| Compound | Space group | System | Functional | Remark | Result | experiment |
|---|---|---|---|---|---|---|
| Sn₄Cu₃Ag₇Pd₂ | Pm | uniaxially strained by -1.2% along [001] | GGA-PBEsol | - | volume 16.6 Å³ per atom | - |
| GeSi4C5 | R3m | at 2.5 GPa | GFN1-xTB (tight binding) | - | density of states within about 0.2 eV of the Fermi level 0.151 states/eV per atom | - |
| HfTi₄CN₄ | R3m | - | r²SCAN | - | volume 10.1 Å³ per atom | - |
| AuC₆ | P6/mmm | pressure: 3 GPa | GFN1-xTB (tight binding) | doubtful: it relaxed to a cell whose proportions differ from the given one's by over 8% | density of states within about 0.2 eV of the Fermi level 0.279 states/eV per atom | - |
| AgSbSSe | R3m | in the unit cell of AgAuSSe | GGA-PBE | - | density of states within about 0.2 eV of the Fermi level 0.434 states/eV per atom; mean Fermi velocity 3.672 10⁵ m/s | - |
| CuFeO₄ | - | two-dimensional (2D) nanosheet | GGA-PBE | - | density of states within about 0.2 eV of the Fermi level 0.305 states/eV per atom; spin polarisation near the Fermi level 1.93 %; largest spin moment on one atom 2.184 μB | - |
| B1 CsF | - | - | GGA-PBEsol | without LO-TO splitting | highest zone-center phonon 115 cm⁻¹ | CsF (Fm-3m): highest zone-centre phonon = 127 cm⁻¹ (film, far-infrared transmission) |
| MnTe | P6₃/mmc | (0001) plane strained biaxially by -1.5%, remaining dimensions unchanged | GGA-PBE | doubtful: the gap is so narrow that the bands may be crossed or inverted | theoretical smallest direct gap 0.617 eV | unstrained MnTe (NiAs type, P63/mmc): smallest direct gap = 1.3 eV (approximate) |
| RuZrGe₂Si₂ | C2 | uniaxially strained by -2% along [010] | GGA-PBE | - | energy relative to the unstrained cell 2.328 meV/atom; uniaxial stress, positive in tension -2.403 GPa | - |
| ZrTa2C3 | Immm | - | GGA-PBE | - | volume 11.7 Å³ per atom | - |
| tetragonal TiPbO₃ | - | - | GGA-PBE | - | shear modulus (Hill average) 38.34 GPa; Young's modulus (Hill average) 95.87 GPa; elastic constant C11 174.8 GPa; elastic constant C12 80.80 GPa; elastic constant C13 47.24 GPa | Young's modulus = 81 GPa (298 K), C11 = 235 GPa (single crystal, Brillouin scattering), C12 = 90 GPa (tetragonal), C13 = 99 GPa (single crystal, Brillouin scattering) |
| SnW₃S₄Te₄ | P3m1 | - | r2SCAN+D3(BJ) | doubtful | density of states within about 0.4 eV of the Fermi level 0.178 states/eV per atom | - |